Simulation summary

We ran PBEsol on the Ti-Co compound TiCo (Pm-3m) (fixed TiOs cell) and found that its DOS within ~0.2 eV of EF is 0.950 states/eV per atom, its mean Fermi speed is 3.181 10⁵ m/s, its spin polarization P close to the Fermi level is 41.67 %, its isotropic shear modulus μ (Hill approximation) is 53.08 GPa, its E_VRH is 135.9 GPa and its C11 is 183.1 GPa. In experiments on unstrained TiCo (Pm-3m), the shear modulus is 54 GPa, the Young's modulus is 143 GPa and the C11 is 203 GPa (rectangular parallelepiped resonance).
When ZrSi (Fm-3m) (on the lattice of ZrAs) is calculated with LDA, the DOS within ~0.2 eV of EF is 0.251 states/eV per atom, the mean Fermi speed is 4.458 10⁵ m/s, the isotropic shear modulus μ (Hill approximation) is 47.96 GPa, the E_VRH is 125.9 GPa, the C11 is 268.6 GPa and the C12 is 33.10 GPa.